Task: estimate the MACE-MPA-0+D3(BJ) (machine-learned potential) result for dibismuth tritelluride (Bi2Te3) [R-3m].
Answer: volume 33.9 Å³/atom
As measured, it has a volume of 33.95 Å³/atom (diffraction).

Task: estimate the DFT-LDA result for zinc-blende iron monoxide [F-43m] (remark: not the ground state).
Answer: volume 11.3 Å³/atom
Experiment gives FeO (R-3m) a volume of 10.07 Å³/atom (8 K, diffraction).

Q: What does GFN1-xTB (tight binding) give for the indium gallium aluminum nitride In2GaAlN4 [P3m1] ((0001) in-plane biaxial strain of -1%)?
A: The volume is 14.8 Å³/atom.

Q: What does PET-MAD-S 1.6 (machine-learned potential) give for indium monobromide (InBr) [Cmcm]?
A: The volume is 32.5 Å³/atom.
Experiment gives it a volume of 32.67 Å³/atom (diffraction).

Task: estimate the MACE-MPA-0+D3(BJ) (machine-learned potential) result for Ba2SeI2 [Ibam].
Answer: volume 45.9 Å³/atom

Task: estimate the DFT (PBEsol) result for In3GaSe4 [I422].
Answer: volume 25.4 Å³/atom

Task: estimate the PET-OMat-S (machine-learned potential) result for cubic barium metastannate (-0.5% uniaxial strain parallel to [001]).
Answer: volume 14.7 Å³/atom
As measured, unstrained BaSnO3 (Pm-3m) has a volume of 13.87 Å³/atom (diffraction).

Q: What does DFT-LDA give for In2PI [P3m1] (at 6 GPa)?
A: The volume is 24.0 Å³/atom.

Q: What does DFT (PBE) give for ZrTiSi2 [Pmn21] (-4.5% biaxial strain in the (001) plane)?
A: The volume is 15.3 Å³/atom.

Q: What does MACE-MPA-0 (machine-learned potential) give for GaP [R-3m] (at 4 GPa)?
A: The volume is 19.8 Å³/atom.
Experimentally, GaP (F-43m) at ambient pressure has a volume of 20.24 Å³/atom (diffraction).

Task: estimate the CHGNet 0.3.0 (machine-learned potential) result for 2H-copper aluminum dioxide [P6_3/mmc] ((0001) in-plane biaxial strain of +1%).
Answer: volume 10.4 Å³/atom
As measured, unstrained CuAlO2 (P63/mmc) has a volume of 9.99 Å³/atom (diffraction).

Task: estimate the r2SCAN+D3(BJ) result for Ca2TiSiO6 [Fm-3m] (+1.5% biaxial strain in the (001) plane).
Answer: volume 10.3 Å³/atom
In the lab, unstrained Ca2TiSiO6 (Fm-3m) shows a volume of 10.17 Å³/atom (diffraction).

Q: What does DFT (r2SCAN) give for the cadmium zinc telluride CdZnTe2 [R3m]?
A: The volume is 31.8 Å³/atom.

Q: What does PET-OMat-S (machine-learned potential) give for CsYHf2O6 [P4/mmm]?
A: The volume is 14.1 Å³/atom.

Q: What does DFT (PBE) give for the magnesium beryllium telluride MgBeTe4 [P2_1/c]?
A: The volume is 26.4 Å³/atom.

Q: What does DFT-LDA give for Cd3S2Te [P3m1]?
A: The volume is 26.9 Å³/atom.